{"compound": "Ag₂FeSi₂O₆", "space_group": "Fdd2", "method": "PBE+U", "E_form [eV per atom]": -2.1}
{"compound": "Cd8Se3Te5", "space_group": "Pm", "system": "Pm order with 33% unlike pairs", "method": "r²SCAN", "ρ [g cm⁻³]": 5.616, "average distance from each atom to its closest neighbor [Å]": 2.742, "unit-cell edge length a [Å]": 7.838, "b [Å]": 4.530, "c [Å]": 15.01, "β (conventional cell) [degrees]": 100.1}
{"compound": "Hg8Se2Te3S3", "space_group": "Pm", "method": "MACE-MPA-0 (machine-learned potential)", "VRH shear modulus G [GPa]": 13.33, "VRH Young's modulus [GPa]": 35.94, "VRH Poisson's ratio": 0.348, "speed of sound (longitudinal, polycrystalline) [km s⁻¹]": 2.797, "transverse wave speed cT in a polycrystalline solid [km s⁻¹]": 1.350, "Debye temperature (elastic) [K]": 142.6}
{"compound": "Mn₂Pd₃Ag₃ intermetallic", "space_group": "I4mm", "method": "GGA-PBE", "E_form [eV per atom]": -0.1}
{"compound": "ordered Cd₀.₂₅Zn₀.₇₅Te", "space_group": "Cm", "system": "-1.5% biaxial strain parallel to (001)", "method": "RPBE", "electron effective mass m* [m₀]": 0.08}
{"compound": "ordered Mg₀.₂Cd₀.₈O", "space_group": "Cm", "system": "at 10 GPa", "method": "PET-OMAD-S+D3(BJ) (machine-learned potential)", "average volume per atom [A^3/atom]": 14}
{"compound": "hcp Ba", "space_group": "P6₃/mmc", "expt.": "Ba (Im-3m): volume 62.50 Å³/atom (5 K, diffraction)", "method": "PET-OMAD-S (machine-learned potential)", "average volume per atom [A^3/atom]": 58}
{"compound": "NiVAs2", "space_group": "Pmn21", "system": "+1.6% uniaxial strain along [100]", "method": "LDA", "electronic DOS in a window of about ±0.2 eV centered on the Fermi energy [states/eV per atom]": 0.952, "spin polarization P close to the Fermi level [%]": -1.32, "largest local magnetic moment (spin contribution) [Bohr magnetons]": 0.059}
{"compound": "In4N2PSb", "space_group": "Cm", "method": "GGA-PBEsol", "electronic DOS in a window of about ±0.2 eV centered on the Fermi energy [states/eV per atom]": 0.208}
{"compound": "ScAlO3", "system": "sheet", "method": "PET-OMat-S (machine-learned potential)", "remark": "without LO-TO splitting", "highest optical phonon frequency at Γ [1/cm]": 819}
{"compound": "Ga3Li", "space_group": "Pm-3m", "method": "PET-OMAD-S (machine-learned potential)", "lowest optical-branch frequency at the BZ center (negative for an imaginary mode) [1/cm]": 90.74}
{"compound": "molybdenum rhenium selenide (MoReSe₄)", "system": "ultrathin sheet, uniaxial ΔL/L0 = -1.6% along the in-plane direction orthogonal to a shortest lattice vector", "method": "r²SCAN", "work function φ [eV]": 4.4}